{"formula": "cobalt monoboride", "sg": "Pnma, no. 62", "case": "+1.5% biaxial strain in the (010) plane", "experiment": "unstrained CoB (Pnma): volume = 7.86 Å³/atom (diffraction)", "xc": "BLYP", "V/N [A^3/atom]": 8.2}
{"formula": "Nb3IrPd2", "sg": "P4/mmm, no. 123", "xc": "MS0", "V/N [A^3/atom]": 15.8}
{"formula": "BiAlF6", "sg": "R-3, no. 148", "case": "at 16 GPa", "xc": "r2SCAN", "V/N [A^3/atom]": 10.9}
{"formula": "strontium metavanadate", "sg": "C2/m, no. 12", "experiment": "SrV2O6 (Pnma): volume = 12.49 Å³/atom (diffraction)", "xc": "rev-vdW-DF2", "V/N [A^3/atom]": 13.2}
{"formula": "SnSi3", "sg": "R-3m, no. 166", "xc": "r2SCANh", "V/N [A^3/atom]": 23.4}
{"formula": "Cs2NaAlH6", "sg": "Fm-3m, no. 225", "xc": "LDA", "V/N [A^3/atom]": 14.5}
{"formula": "CoNi3Si8", "sg": "Cmmm, no. 65", "xc": "SOGGA", "V/N [A^3/atom]": 12.7}
{"formula": "Ga4AlP4As", "sg": "Imm2, no. 44", "case": "+1.6% biaxial strain in the (010) plane", "xc": "GFN1-xTB (tight binding)", "V/N [A^3/atom]": 23.0}
{"formula": "Na2YBiTe4", "sg": "P2/m, no. 10", "xc": "PET-OMat-S (machine-learned potential)", "V/N [A^3/atom]": 33.0}
{"formula": "K6OTe2", "sg": "Fm-3m", "xc": "N12", "V/N [A^3/atom]": 34.1}
{"formula": "La6Zn4AlSn", "sg": "I4/mmm, no. 139", "xc": "r2SCAN", "V/N [A^3/atom]": 27.4}
{"formula": "Ag3B", "sg": "P6322, no. 182", "xc": "vdW-DF-cx", "V/N [A^3/atom]": 15.1}
{"formula": "LiTlCl2", "sg": "Cmcm", "xc": "PBEsol", "V/N [A^3/atom]": 24.8}
{"formula": "Be4ZnCdSe6", "sg": "P1", "xc": "HISS", "V/N [A^3/atom]": 19.5}
{"formula": "Cs4TlBr5", "sg": "I4, no. 79", "case": "+1% biaxial strain in the (001) plane", "xc": "LDA", "V/N [A^3/atom]": 40.8}
{"formula": "YLuVAsO8", "sg": "I-4m2", "xc": "r2SCAN+D3(BJ)-ATM", "V/N [A^3/atom]": 12.9}